Within DFT-HSE06, TlY2CsS4 (P-6m2) is found to have a calculated direct gap E_g,dir of 3.501 eV.
Au2PtTi3 (P4/mmm) (on the lattice of Sc3PtAu2) was studied in WC, where its calculated energy gap equals 0.00 eV.
Within PET-OMat-S (machine-learned potential), Fe6HfGe6 (P6/mmm) (-1.6% biaxial strain in the (10-10) plane) is found to have a volume per atom of 13.4 Å3/atom. In the lab, unstrained Fe6HfGe6 (P6/mmm) shows a volume of 13.48 Å³/atom (diffraction).
Within DFT (LDA), ZnCdBeSe3 (Imm2) (-3.6% uniaxial strain along [010]) is found to have an E(ε) − E(0) of 7.573 meV atom⁻¹ and a tension-positive uniaxial stress of -3.096 GPa.
Within HSE06+D3, C3H9ClSn (P21/m) is found to have an electron effective mass of 0.56 mₑ.
Within DFT-PBEsol, Hf3Cr2C2N3 (R3m) is found to have a formation energy per atom of -0.99 eV/atom.
Within DFT-PBEsol, PtPd3V4 (Fmm2) (on the lattice of Ti4Pd3Pt) is found to have an average DOS within approximately ±0.2 eV of the Fermi level of 1.244 states/eV per atom, a spin polarization near the Fermi level of -17.20 % and a largest single-site spin moment (m_max) of 0.470 Bohr magnetons.
FeCo2Si (P4/mmm) was studied in SevenNet-l3i5 (machine-learned potential), where its volume per atom equals 11.1 Å3/atom.
Within optB88-vdW, TaZr3Si4C8 (P1) (remark: doubtful: it includes the strain energy of another functional's geometry) is found to have a formation energy per atom of -0.11 eV/atom.
Within DFT-r2SCAN, Ni3Pt2Fe3 (P-4m2) is found to have a net spin moment of 1.55 Bohr magnetons per atom.
SeO3 (P-421c) was studied in TASK, where its electron effective mass equals 0.91 mₑ.
Ni3Cu3Co2 (Pm) was studied in PET-OMat-S (machine-learned potential), where its formation energy per atom equals 0.07 eV/atom.
Within DFT-r2SCAN, RuLaC2 (P41) is found to have an average DOS within approximately ±0.4 eV of the Fermi level of 0.500 states/eV per atom.
La2GeBr2 (P-3m1) was studied in rev-vdW-DF2+SOC, where its electron effective mass equals 0.30 mₑ.
Within DFT-HSE06, ReRa2NaO6 (Fm-3m) is found to have a volume per atom of 15.0 Å3/atom.
PbO2 (I41/amd) (+3% biaxial strain in the (100) plane) was studied in WC, where its calculated energy gap equals 0.00 eV. When unstrained PbO2 (β, P42/mnm) is measured, the optical gap is 1.7 eV.
Within DFT-HSE06, PbTl2HgBr4 (C2/m) (-1% biaxial strain in the (100) plane) is found to have a calculated energy gap of 2.36 eV.
Hg5Se4Te (R3m) (on the lattice of Cd5Se4Te) was studied in PBEsol0 (remark: doubtful: the k-mesh, or the interpolation on it, may be too coarse), where its calculated direct gap E_g,dir equals 0.245 eV.
TaZrHfS6 (Cm) was studied in HISS, where its calculated energy gap equals 0.00 eV.
Fe3Pd3Pt2 (Pmmm) was studied in TPSS, where its average DOS within approximately ±0.2 eV of the Fermi level equals 0.719 states/eV per atom, its spin polarization near the Fermi level equals -47.97 % and its largest single-site spin moment (m_max) equals 3.202 Bohr magnetons.
CrRaS2 (P4/nmm) (spins alternating (100) planes) was studied in DFT-r2SCAN, where its largest single-site spin moment (m_max) equals 3.434 Bohr magnetons and its energy difference ΔE relative to the ferromagnetically initialised solution equals 13.02 meV per Cr atom.
RuP4 (C2221) was studied in r2SCAN+D3(BJ), where its calculated direct gap E_g,dir equals 1.498 eV. As measured, RuP4 (r, CdP4 type, P21/c) has a band gap of 0.38 eV (powder, 300 to 500 K, thermal gap, twice the resistivity activation energy, resistivity vs temperature).
Within DFT-HSE06, Ga4ZnMnO8 (F-43m) (+2% biaxial strain in the (111) plane) is found to have a calculated energy gap of 2.63 eV.
GaV3Y4O12 (P-1) was studied in DFT-r2SCAN, where its theoretical density equals 5.734 g cm⁻³, its mean nearest-neighbour (NN) spacing equals 2.035 angstrom, its a-axis length equals 5.265 angstrom, its b-axis length equals 5.603 angstrom, its unit-cell edge length c equals 7.562 angstrom and its average of the 6 shortest interatomic distances from the V site equals 2.011 angstrom.